r2SCAN predicts that Sr2TaO3N in Cmcm (remark: has imaginary modes) has a high-frequency dielectric constant of 5.05, a refractive index n of 2.25, a birefringence Δn of 0.413, a normal-incidence reflectance below the band gap of 0.147, an electronic polarizability α_e of 14.2 Å³ per formula unit and a highest longitudinal-optic (LO) polar mode frequency of 1022 1/cm. r2SCAN and r2SCAN+rVV10 predicts that CdMoTeO6 in No. 113 has a high-frequency dielectric constant of 4.52, an ionic part of the relative permittivity of 18.5, a refractive index n of 2.13, a birefringence Δn of 0.224, a normal-incidence reflectance below the band gap of 0.130 and an electronic polarizability α_e of 16.0 Å³ per formula unit. When CdMoTeO6 (P-421m) is measured, the size of the birefringence is 0.2219 (at 1546.7 nm, optically negative, ordinary less extraordinary index). HSE06 gives MgZnCoF6 in No. 163 a high-frequency dielectric constant of 2.22, a refractive index n of 1.49, a birefringence Δn of 0.045, a normal-incidence reflectance below the band gap of 0.039 and an electronic polarizability α_e of 6.90 Å³ per formula unit. HSE06 gives Na3RhH6 in No. 62 a high-frequency dielectric constant of 3.16, a refractive index n of 1.78, a birefringence Δn of 0.038, a normal-incidence reflectance below the band gap of 0.078 and an electronic polarizability α_e of 11.5 Å³ per formula unit. r2SCAN+U and HSE06 gives BaFeTeO6 in No. 149 a high-frequency dielectric constant of 4.32, an ionic part of the relative permittivity of 8.64, a refractive index n of 2.08, a birefringence Δn of 0.432, a normal-incidence reflectance below the band gap of 0.123 and an electronic polarizability α_e of 16.9 Å³ per formula unit. r2SCAN+U and HSE06 predicts that AgCoInF6 in No. 163 has a high-frequency dielectric constant of 2.30, an ionic part of the relative permittivity of 3.68, a refractive index n of 1.52, a birefringence Δn of 0.051, a normal-incidence reflectance below the band gap of 0.042 and an electronic polarizability α_e of 9.54 Å³ per formula unit. r2SCAN and r2SCAN+rVV10 gives Ga4GeSb2Te in No. 121 a high-frequency dielectric constant of 14.5, an ionic part of the relative permittivity of 1.90, a refractive index n of 3.81, a birefringence Δn of 0.020, a normal-incidence reflectance below the band gap of 0.341 and an electronic polarizability α_e of 42.7 Å³ per formula unit. HSE06 predicts that MnRh2S4 in No. 227 has a high-frequency dielectric constant of 9.84, a refractive index n of 3.14, a birefringence Δn of 0.000, a normal-incidence reflectance below the band gap of 0.267 and an electronic polarizability α_e of 22.4 Å³ per formula unit. HSE06 gives CsCuO in Cmcm a high-frequency dielectric constant of 3.38, a refractive index n of 1.84, a birefringence Δn of 0.327, a normal-incidence reflectance below the band gap of 0.087 and an electronic polarizability α_e of 7.97 Å³ per formula unit. HSE06 gives Eu2BN2I in No. 11 a high-frequency dielectric constant of 4.29, a refractive index n of 2.07, a birefringence Δn of 0.040, a normal-incidence reflectance below the band gap of 0.122 and an electronic polarizability α_e of 17.1 Å³ per formula unit. r2SCAN gives Sc2TeO6 in P321 a high-frequency dielectric constant of 4.06, an ionic part of the relative permittivity of 10.5, a refractive index n of 2.02, a birefringence Δn of 0.056, a normal-incidence reflectance below the band gap of 0.113 and an electronic polarizability α_e of 12.9 Å³ per formula unit. r2SCAN and r2SCAN+rVV10 gives SrIn2P2 in No. 194 a high-frequency dielectric constant of 9.97, an ionic part of the relative permittivity of 5.75, a refractive index n of 3.16, a birefringence Δn of 0.121, a normal-incidence reflectance below the band gap of 0.269 and an electronic polarizability α_e of 23.3 Å³ per formula unit. r2SCAN gives orthorhombic Rb2MoO4 in No. 62 (remark: has imaginary modes) a high-frequency dielectric constant of 2.60, a refractive index n of 1.61, a birefringence Δn of 0.024, a normal-incidence reflectance below the band gap of 0.055, an electronic polarizability α_e of 11.9 Å³ per formula unit and a highest longitudinal-optic (LO) polar mode frequency of 919 1/cm. HSE06 gives ferroelectric LiNbO3 in R3c a high-frequency dielectric constant of 4.57, a refractive index n of 2.14, a birefringence Δn of 0.062, a normal-incidence reflectance below the band gap of 0.132 and an electronic polarizability α_e of 6.87 Å³ per formula unit. In the lab, it shows an electronic permittivity of 4.5 (single crystal, at 1060 nm, square of refractive index at 1.06 um), a refractive index of 2.286 (trigonal, at 633 nm) and a size of the birefringence of 0.0898 (single crystal, at 650 nm). HSE06 gives Ba3Mn2PtO9 in R-3m a high-frequency dielectric constant of 5.26, a refractive index n of 2.29, a birefringence Δn of 0.365, a normal-incidence reflectance below the band gap of 0.154 and an electronic polarizability α_e of 28.3 Å³ per formula unit. HSE06 predicts that W(PO4)F in C2/c has a high-frequency dielectric constant of 3.14, a refractive index n of 1.77, a birefringence Δn of 0.079, a normal-incidence reflectance below the band gap of 0.078 and an electronic polarizability α_e of 9.37 Å³ per formula unit. r2SCAN+U and HSE06 predicts that Mg2Cr2O7 in No. 2 has a high-frequency dielectric constant of 3.82, an ionic part of the relative permittivity of 4.89, a refractive index n of 1.95, a birefringence Δn of 0.108, a normal-incidence reflectance below the band gap of 0.104 and an electronic polarizability α_e of 15.1 Å³ per formula unit. HSE06 gives BeSiSb2 in No. 122 a high-frequency dielectric constant of 11.5, a refractive index n of 3.39, a birefringence Δn of 0.011, a normal-incidence reflectance below the band gap of 0.296 and an electronic polarizability α_e of 18.0 Å³ per formula unit. HSE06 predicts that SrY2O4 in Pnma has a high-frequency dielectric constant of 3.67, a refractive index n of 1.92, a birefringence Δn of 0.044, a normal-incidence reflectance below the band gap of 0.099 and an electronic polarizability α_e of 11.5 Å³ per formula unit. r2SCAN gives La2OS2 in No. 62 a high-frequency dielectric constant of 5.56, an ionic part of the relative permittivity of 13.8, a refractive index n of 2.36, a birefringence Δn of 0.109, a normal-incidence reflectance below the band gap of 0.164 and an electronic polarizability α_e of 16.8 Å³ per formula unit. r2SCAN gives cubic double perovskite Ba2MgWO6 a high-frequency dielectric constant of 4.22, an ionic part of the relative permittivity of 16.5, a refractive index n of 2.06, a birefringence Δn of 0.000, a normal-incidence reflectance below the band gap of 0.119 and an electronic polarizability α_e of 16.5 Å³ per formula unit. r2SCAN predicts that Ca2MgMoO6 in C2/m has a high-frequency dielectric constant of 4.51, an ionic part of the relative permittivity of 26.4, a refractive index n of 2.12, a birefringence Δn of 0.025, a normal-incidence reflectance below the band gap of 0.129 and an electronic polarizability α_e of 14.9 Å³ per formula unit. r2SCAN and r2SCAN+rVV10 gives CdInBr3 in No. 62 a high-frequency dielectric constant of 4.98, an ionic part of the relative permittivity of 18.6, a refractive index n of 2.23, a birefringence Δn of 0.022, a normal-incidence reflectance below the band gap of 0.145 and an electronic polarizability α_e of 20.0 Å³ per formula unit. r2SCAN+U and HSE06 gives NiFeO3 in R3 a high-frequency dielectric constant of 9.72, an ionic part of the relative permittivity of 6.75, a refractive index n of 3.12, a birefringence Δn of 0.146, a normal-incidence reflectance below the band gap of 0.264 and an electronic polarizability α_e of 8.60 Å³ per formula unit.